Computed values

HSE06 hybrid DFT gives SF₆ (C2/m) a calculated bandgap energy of 9.20 eV.

the Boltzmann equation for a metal (on r²SCAN's electron-phonon coupling, with PBEsol's spin-orbit correction) predicts that Ti₂ReHg (Fm3̄m) (spin-orbit: if heavy) has a resistivity due to electron-phonon scattering at 300 K of 30.79 μΩ cm, a r2SCAN electron-phonon resistivity at 300 K in the lowest-resistivity direction, including any SOC correction of 30.79 μΩ cm, a resistivity anisotropy ρ_max/ρ_min (r2SCAN, with any spin-orbit correction) of 1.00, a conduction-electron mean free path at 300 K calculated with r2SCAN plus any correction for spin-orbit interaction of 5.2 nm, a τ_Drude (300 K, r2SCAN, SOC-corrected where applicable) of 15.1 fs and a r2SCAN resistivity of a square wire of width 8 nm at 300 K, including any spin-orbit correction of 49.4 μΩ cm.

rev-vdW-DF2 predicts that Ga₃AsTe₂Se (Cm) has a net magnetization of 0.00 μB/atom.

r2SCAN meta-GGA gives Hf₂NbSi₂ (P4/mbm) a shear elastic modulus of 118 GPa and an E of 286 GPa.

r2SCAN meta-GGA predicts that CdTl8 (I4/mmm) has a crystal density of 11.12 g cm⁻³, an energy relative to competing phases of 34 meV per atom, a cohesive energy of 1.93 eV/atom and a Fermi-level density of states of 0.54 per eV per atom.

r2SCAN meta-GGA predicts that sillenite Bi₁₂BO₂₀ has a calculated bandgap energy of 0.00 eV.

BSE on r²SCAN predicts that Mg2GaPN4 (Pmn21) has a linear dichroism in P K-edge XAS of 0.33 Mb and an energy of the first P K-edge peak below the conduction band minimum (BSE) of -0.7 eV.

r2SCAN meta-GGA predicts that the (201) surface of ScOsB2 (Pnma) has a workfunction of 4.02 eV.

r2SCAN meta-GGA predicts that orthorhombic LaFeO₃ has a largest local moment of 3.80 μB, a saturation magnetisation μ_0M_s of 0.00 T and an energy gain of the FM state over the most stable alternative spin configuration of -311 meV per magnetic atom. Measurements on it find an ordered moment of 3.77 μB (powder, for Fe, time-of-flight neutron diffraction) and a saturation magnetisation of 0.00829 T (orthoferrite (perovskite), 298 K, weak net moment of canted antiferromagnet).

r²SCAN, from the optical spectrum predicts that La₅Te₇ (C2/m) has a free-carrier plasma frequency ωp of 1.57 eV.

optB86b-vdW gives Pb3As2 (R-3m) a net magnetization of 0.00 μB/atom.

r2SCAN meta-GGA predicts that La₃Au₃Sb₄ (I4̄3d) has a shear elastic modulus of 40 GPa and an E of 102 GPa.